Calculated properties

Crystal, Space group, Case, Method, Result, experimental value
Cr13CoIr2, P4/mmm, on the lattice of Fe13CoIr2, PBEsol+DMFT, long-time d-shell moment in the paramagnet (maximum over sites) 1.096 Bohr magnetons; largest instantaneous d-electron local moment 2.034 Bohr magnetons, -
Y2Pt2In, No. 71, on the lattice of Y2Ni2In, BEEF-vdW, mean density of states in a window of roughly ±0.2 eV centred on E_F 0.646 states/eV per atom, -
Pt2Ge2TeSe, P21, -1% uniaxial strain along [010], HSE06, distance from Te to its farthest first-shell neighbor 2.638 angstrom; mean transverse strain ε_trans 0.203 %, -
octafluoronaphthalene (C10F8), -, at 1.5 GPa, PET-OMat-S+D3(BJ) (machine-learned potential), volume per atom 11.6 Å³/atom, "C10F8 (P21/c) at ambient pressure: volume = 11.76 Å³/atom (100 K, diffraction)"
V10Ru, No. 12, -1% biaxial strain in the (001) plane, PET-OMat-S (machine-learned potential), volume per atom 13.3 Å³/atom, -
Mo2Co5NiAl4, No. 139, -, PBEsol, theoretical VBM–CBM gap 0.00 eV, -
AgCuAl2S4, No. 121, +1% biaxial strain in the (001) plane, SCAN, theoretical smallest valence-to-conduction band gap at the same k-point 1.732 eV, -
C32H16O6, No. 14, -, PET-OMAD-S+D3(BJ) (machine-learned potential), volume per atom 9.9 Å³/atom, volume = 10.56 Å³/atom (diffraction)
Hf2Co3NiSi4, C222, -, MS1, mean density of states in a window of roughly ±0.2 eV centred on E_F 0.564 states/eV per atom, -
Ga7As4Sb3, R3, -, HSE06, theoretical VBM–CBM gap 0.99 eV, -
In2BiTe, No. 166, -, r2SCAN, mean density of states in a window of roughly ±0.2 eV centred on E_F 0.349 states/eV per atom; avg. Fermi velocity v_F 9.851 10⁵ m/s, -
MgCdZn4Te6, No. 156, -, SCAN, average electron effective mass 0.10 mₑ, -
NbCo2Cu, No. 139, -, PBEsol, volume per atom 12.0 Å³/atom, -
NaLiVF6, No. 149, -, OFR2, volume per atom 11.1 Å³/atom, -
FeCoIn, No. 194, -, MACE-MPA-0 (machine-learned potential), volume per atom 14.5 Å³/atom, -
CaTiRhP2, I-4m2, -, PBEsol, theoretical VBM–CBM gap 0.00 eV, -